DFT results

Within r²SCAN, KSnAs (P63mc) is found to have a volume per atom of 32 Å³ per atom. When KSnAs (P63mc) is measured, the volume is 31.13 Å³/atom (diffraction).
Within r2SCAN+rVV10, tetragonal SrSnSeS (P4mm) is found to have a volume per atom of 28 Å³ per atom.